Computed values

Compound & Symmetry & System & Method & Result & measured \\
\hline
LiH2OCl & Pmma, #51 & - & HSE06 hybrid DFT & calculated minimum direct energy gap 6.900 eV & - \\
BiTlF6 & Fm-3m, #225 & +2.4% uniaxial strain along [001] & GGA-PBEsol & calculated minimum direct energy gap 2.749 eV & - \\
Bi2Se2Te & Pm & - & GW (G₀W₀@r2SCAN) & calculated minimum direct energy gap 0.762 eV & Bi2Se2Te (alloy, R-3m): band gap = 0.25 eV (ARPES at 10-80 K) \\
As4Se2S3 & C2/c, #15 & -1.2% uniaxial strain along [100] & HSE06+D3(BJ) & calculated minimum direct energy gap 1.543 eV; median photon energy of the optical transitions 4.701 eV & - \\
AuLiS & Cmcm, #63 & - & GGA-PBEsol & calculated minimum direct energy gap 1.750 eV & - \\
MgHgSeTe & Pmm2 & - & HSE06@PBE & calculated minimum direct energy gap 1.209 eV & - \\
YLiO2 & P6_3/mmc, #194 & - & PBEsol+U & calculated minimum direct energy gap 3.301 eV & - \\
InAl3As2P2 & P3m1, #156 & - & HSE06 hybrid DFT & calculated minimum direct energy gap 2.409 eV & - \\